Relaxed structures from a DFT study of interstitial Mg in AlN (P63mc); neutral

They can include metastable forms, forms that only their symmetry keeps from distorting, and reference structures, such as a clean host or a free molecule. Many lattices were held, and may come from another functional.

A supercell with the defect (36 Al, 1 Mg and 36 N atoms), relaxed in r2SCAN:
73
Lattice="9.3154 0 0 4.6577 8.0673 0 0 0 9.952" pbc="T T T"
Al 10.887 4.489 0.003
Al 9.329 7.185 0.003
Al 12.404 7.163 0.017
Al 7.763 4.483 0.058
N 3.419 1.974 1.493
N 9.337 1.741 1.867
N 6.195 1.822 1.881
N 4.675 4.454 1.881
N 7.777 4.49 1.95
N 10.88 4.474 1.904
N 6.176 7.216 1.867
N 9.315 7.186 1.904
N 12.425 7.174 1.924
Al 1.933 1.117 2.008
Al 7.687 0.94 2.371
Al 4.656 6.188 2.371
Al 4.635 0.925 2.468
Al 9.344 3.546 2.507
Al 3.118 3.553 2.468
Al 6.224 3.594 2.492
Al 7.742 6.321 2.507
Al 10.858 6.27 2.495
Mg 0.454 0.263 3.52
N 7.836 0.904 4.34
N 4.7 6.337 4.341
N 4.673 0.895 4.371
N 3.11 3.602 4.37
N 6.224 3.595 4.383
N 9.317 3.578 4.416
N 7.756 6.282 4.416
N 10.873 6.279 4.386
Al 2.938 1.697 4.742
Al 6.204 1.794 4.948
Al 4.655 4.477 4.948
Al 7.773 4.489 4.988
Al 10.873 4.482 4.97
Al 9.317 7.177 4.97
Al 12.4 7.161 5.005
N 1.357 0.785 5.205
Al 9.21 1.916 5.264
Al 6.263 7.02 5.265
N 6.226 1.794 6.833
N 4.666 4.496 6.833
N 3.14 1.813 6.89
N 7.768 4.485 6.885
N 10.845 4.493 6.857
N 9.313 7.145 6.857
N 12.426 7.175 6.892
N 9.201 1.87 7.101
N 6.22 7.033 7.101
Al 1.535 0.887 7.244
Al 4.667 0.891 7.373
Al 3.105 3.598 7.373
Al 6.213 3.588 7.446
Al 7.709 0.892 7.541
Al 4.626 6.231 7.541
Al 10.865 6.274 7.47
Al 9.307 3.647 7.552
Al 7.811 6.238 7.552
N 4.729 0.853 9.245
N 3.101 3.671 9.245
N 1.576 0.912 9.35
N 7.738 0.883 9.418
N 6.219 3.593 9.352
N 9.32 3.62 9.426
N 4.632 6.262 9.417
N 7.793 6.263 9.427
N 10.87 6.277 9.37
Al 3.191 1.843 9.627
Al 6.177 1.8 9.937
Al 9.319 1.79 9.883
Al 4.647 4.45 9.937
Al 6.209 7.177 9.882

A supercell with the defect (96 Al, 1 Mg and 96 N atoms), relaxed in r2SCAN:
193
Lattice="12.4205 0 0 6.2102 10.7565 0 0 0 14.928" pbc="T T T"
Al 7.764 4.483 0.004
Al 10.881 4.48 0.012
Al 9.32 7.183 0.012
Al 12.425 7.174 0.011
Al 15.526 7.168 0.003
Al 13.97 9.863 0.003
N 3.429 1.98 1.554
N 12.432 1.742 1.879
N 6.248 1.797 1.891
N 9.271 1.824 1.87
N 4.68 4.513 1.892
N 7.774 4.489 1.902
N 10.892 4.468 1.918
N 13.981 4.466 1.886
N 6.215 7.117 1.87
N 9.315 7.199 1.918
N 12.425 7.174 1.908
N 15.528 7.173 1.905
N 7.725 9.897 1.88
N 10.858 9.874 1.886
N 13.976 9.862 1.905
N 17.09 9.867 1.904
Al 1.952 1.128 2.109
Al 10.774 0.944 2.376
Al 6.204 8.859 2.376
Al 4.682 0.921 2.477
Al 7.752 0.897 2.491
Al 12.453 3.545 2.522
Al 3.138 3.594 2.478
Al 6.215 3.588 2.481
Al 9.319 3.605 2.491
Al 4.653 6.265 2.491
Al 7.781 6.268 2.491
Al 10.874 6.278 2.489
Al 13.973 6.263 2.488
Al 9.297 9.013 2.522
Al 12.41 8.97 2.488
Al 15.519 8.96 2.494
Mg 0.416 0.24 3.539
N 10.923 0.897 4.347
N 6.238 9.012 4.347
N 4.66 0.89 4.376
N 7.771 0.896 4.386
N 3.1 3.592 4.377
N 6.212 3.587 4.383
N 9.323 3.584 4.392
N 12.413 3.585 4.431
N 4.661 6.283 4.386
N 7.765 6.282 4.392
N 10.873 6.278 4.387
N 13.972 6.272 4.389
N 9.311 8.959 4.431
N 12.417 8.965 4.388
N 15.527 8.965 4.394
Al 2.94 1.698 4.798
Al 6.19 1.793 4.98
Al 9.313 1.79 4.973
Al 4.648 4.465 4.98
Al 7.757 4.479 4.981
Al 10.863 4.503 4.993
Al 13.985 4.478 4.994
Al 6.206 7.171 4.973
Al 9.331 7.157 4.993
Al 12.423 7.173 4.981
Al 15.522 7.163 4.98
Al 17.051 9.845 5.026
Al 10.871 9.873 4.994
Al 13.964 9.861 4.98
N 1.337 0.772 5.218
Al 12.315 1.919 5.271
Al 7.819 9.706 5.271
N 3.135 1.81 6.867
N 6.212 1.79 6.875
N 9.304 1.785 6.87
N 4.656 4.485 6.875
N 7.762 4.482 6.876
N 10.855 4.501 6.889
N 13.963 4.485 6.894
N 6.198 7.165 6.87
N 9.325 7.15 6.889
N 12.421 7.171 6.88
N 15.525 7.175 6.876
N 10.866 9.85 6.894
N 13.975 9.858 6.876
N 17.083 9.863 6.907
N 12.289 1.881 7.101
N 7.773 9.702 7.101
Al 1.528 0.883 7.277
Al 4.636 0.91 7.453
Al 7.75 0.896 7.464
Al 3.105 3.56 7.453
Al 6.205 3.583 7.454
Al 9.313 3.585 7.472
Al 4.651 6.265 7.464
Al 7.761 6.274 7.472
Al 10.871 6.277 7.483
Al 13.975 6.278 7.47
Al 12.425 8.964 7.47
Al 15.516 8.959 7.482
Al 10.813 0.893 7.561
Al 12.399 3.654 7.558
Al 6.179 8.918 7.562
Al 9.363 8.911 7.558
N 1.545 0.892 9.319
N 6.216 3.589 9.348
N 4.664 0.89 9.366
N 7.766 0.895 9.361
N 10.837 0.88 9.434
N 3.102 3.594 9.366
N 9.316 3.584 9.372
N 12.414 3.621 9.429
N 4.657 6.279 9.361
N 7.762 6.277 9.372
N 10.87 6.276 9.38
N 13.975 6.287 9.365
N 6.18 8.946 9.434
N 9.342 8.941 9.429
N 12.432 8.96 9.365
N 15.522 8.962 9.375
Al 3.086 1.782 9.906
Al 6.211 1.797 9.929
Al 12.43 1.789 9.919
Al 4.662 4.481 9.929
Al 7.764 9.871 9.919
Al 9.299 1.798 9.982
Al 7.76 4.481 9.952
Al 10.858 4.492 9.985
Al 13.978 4.498 9.956
Al 6.206 7.155 9.982
Al 9.319 7.158 9.985
Al 12.422 7.172 9.964
Al 15.526 7.17 9.958
Al 10.885 9.857 9.956
Al 13.972 9.861 9.958
Al 17.06 9.85 10
N 3.112 1.797 11.837
N 6.23 1.804 11.819
N 12.422 1.793 11.846
N 4.677 4.494 11.819
N 13.965 4.501 11.839
N 10.881 9.844 11.839
N 7.764 9.862 11.846
N 9.31 1.801 11.874
N 7.766 4.484 11.851
N 10.861 4.489 11.875
N 6.215 7.163 11.874
N 9.318 7.162 11.875
N 12.42 7.171 11.862
N 15.526 7.172 11.856
N 13.974 9.86 11.856
N 17.07 9.855 11.887
Al 1.556 0.899 12.409
Al 4.689 0.885 12.365
Al 7.759 0.898 12.439
Al 10.869 0.902 12.431
Al 3.111 3.619 12.365
Al 6.213 3.587 12.428
Al 12.425 3.589 12.424
Al 4.656 6.271 12.439
Al 13.973 6.279 12.447
Al 6.216 8.963 12.431
Al 9.32 8.966 12.424
Al 12.424 8.962 12.447
Al 9.313 3.595 12.451
Al 7.77 6.269 12.451
Al 10.872 6.277 12.463
Al 15.519 8.96 12.454
N 4.725 0.866 14.232
N 3.112 3.659 14.232
N 1.586 0.916 14.341
N 7.767 0.894 14.332
N 10.866 0.898 14.339
N 6.214 3.588 14.331
N 9.32 3.598 14.345
N 12.426 3.586 14.33
N 4.657 6.28 14.332
N 7.776 6.274 14.345
N 13.972 6.282 14.346
N 6.211 8.962 14.34
N 9.318 8.969 14.33
N 12.426 8.96 14.346
N 10.872 6.277 14.363
N 15.523 8.963 14.353
Al 3.216 1.857 14.682
Al 6.212 1.792 14.921
Al 9.301 1.806 14.895
Al 12.421 1.797 14.897
Al 4.657 4.485 14.921
Al 13.983 4.482 14.907
Al 6.214 7.152 14.895
Al 7.766 9.86 14.897
Al 10.873 9.869 14.907
Al 17.076 9.859 14.905

A supercell with the defect (36 Al, 1 Mg and 36 N atoms), relaxed in HSE06 with r2SCAN's correction to the forces for the k-mesh:
73
Lattice="9.3133 0 0 4.6567 8.0656 0 0 0 9.9491" pbc="T T T"
Al 10.885 4.487 0.002
Al 9.327 7.184 0.003
Al 12.401 7.161 0.017
Al 7.762 4.482 0.059
N 3.416 1.972 1.497
N 9.335 1.741 1.865
N 6.195 1.823 1.88
N 4.676 4.454 1.88
N 10.879 4.473 1.903
N 6.175 7.214 1.865
N 9.313 7.185 1.904
N 12.422 7.172 1.923
Al 1.933 1.117 2.02
N 7.776 4.49 1.95
Al 7.686 0.94 2.367
Al 4.656 6.188 2.367
Al 4.639 0.925 2.467
Al 9.343 3.543 2.506
Al 3.12 3.556 2.467
Al 6.224 3.594 2.491
Al 7.739 6.321 2.506
Al 10.856 6.268 2.495
Mg 0.449 0.26 3.522
N 7.833 0.904 4.339
N 4.698 6.334 4.339
N 4.671 0.896 4.368
N 3.11 3.6 4.368
N 6.223 3.595 4.382
N 9.315 3.577 4.415
N 7.754 6.281 4.415
N 10.871 6.278 4.385
Al 2.937 1.697 4.75
Al 6.202 1.794 4.946
Al 4.654 4.476 4.946
Al 7.772 4.488 4.986
Al 10.871 4.48 4.967
Al 9.314 7.176 4.967
Al 12.397 7.159 5.003
N 1.355 0.784 5.207
Al 9.207 1.916 5.263
Al 6.262 7.017 5.263
N 6.225 1.793 6.831
N 4.665 4.494 6.83
N 3.139 1.813 6.883
N 7.766 4.484 6.883
N 10.842 4.492 6.854
N 9.31 7.144 6.854
N 12.423 7.173 6.89
N 9.198 1.87 7.099
N 6.218 7.031 7.099
Al 1.533 0.886 7.244
Al 4.666 0.891 7.369
Al 3.104 3.596 7.369
Al 6.212 3.587 7.443
Al 7.706 0.892 7.539
Al 4.624 6.229 7.539
Al 10.862 6.272 7.467
Al 9.305 3.646 7.55
Al 7.809 6.236 7.55
N 4.727 0.854 9.241
N 3.101 3.669 9.242
N 1.576 0.912 9.342
N 6.219 3.592 9.348
N 7.736 0.883 9.416
N 9.318 3.619 9.424
N 4.631 6.261 9.415
N 7.792 6.262 9.425
N 10.867 6.276 9.367
Al 3.189 1.842 9.628
Al 6.175 1.801 9.933
Al 9.318 1.789 9.878
Al 4.646 4.449 9.933
Al 6.207 7.177 9.878

A supercell with the defect (36 Al, 1 Mg and 36 N atoms), relaxed in PBEsol with r2SCAN's correction to the forces for the k-mesh:
73
Lattice="9.3391 0 0 4.6695 8.0879 0 0 0 9.9644" pbc="T T T"
Al 10.915 4.499 0.004
Al 9.353 7.204 0.004
Al 12.432 7.179 0.019
Al 7.781 4.493 0.062
N 3.438 1.985 1.484
N 9.362 1.742 1.866
N 6.204 1.827 1.887
N 4.684 4.459 1.887
N 10.908 4.485 1.909
N 6.189 7.236 1.866
N 9.338 7.205 1.909
N 12.454 7.191 1.929
Al 1.941 1.121 1.991
N 7.797 4.502 1.958
Al 7.704 0.943 2.367
Al 4.667 6.201 2.368
Al 4.641 0.927 2.477
Al 9.369 3.55 2.508
Al 3.123 3.557 2.477
Al 6.24 3.604 2.496
Al 7.758 6.341 2.509
Al 10.885 6.285 2.497
Mg 0.455 0.264 3.519
N 7.858 0.908 4.343
N 4.714 6.354 4.343
N 4.684 0.899 4.384
N 3.119 3.609 4.384
N 6.242 3.605 4.391
N 9.341 3.588 4.42
N 7.776 6.299 4.421
N 10.902 6.295 4.391
Al 2.956 1.707 4.776
Al 6.227 1.798 4.951
Al 4.67 4.494 4.95
Al 7.795 4.501 4.991
Al 10.9 4.494 4.973
Al 9.341 7.194 4.973
Al 12.433 7.18 5.009
N 1.364 0.79 5.209
Al 9.231 1.924 5.273
Al 6.281 7.034 5.273
N 6.245 1.8 6.84
N 4.681 4.509 6.84
N 3.148 1.818 6.894
N 7.788 4.496 6.893
N 10.869 4.505 6.864
N 9.336 7.161 6.864
N 12.457 7.193 6.901
N 9.226 1.873 7.119
N 6.235 7.054 7.119
Al 1.538 0.889 7.263
Al 4.684 0.891 7.373
Al 3.113 3.612 7.373
Al 6.23 3.598 7.454
Al 10.892 6.289 7.48
Al 7.725 0.892 7.553
Al 9.331 3.659 7.564
Al 4.634 6.245 7.553
Al 7.833 6.252 7.564
N 4.743 0.851 9.248
N 3.107 3.684 9.248
N 1.582 0.915 9.361
N 7.753 0.885 9.435
N 6.235 3.602 9.365
N 9.342 3.631 9.443
N 4.64 6.276 9.435
N 7.813 6.278 9.443
N 10.895 6.292 9.384
Al 3.204 1.851 9.624
Al 9.339 1.795 9.89
Al 6.223 7.192 9.89
Al 6.186 1.806 9.952
Al 4.656 4.456 9.952
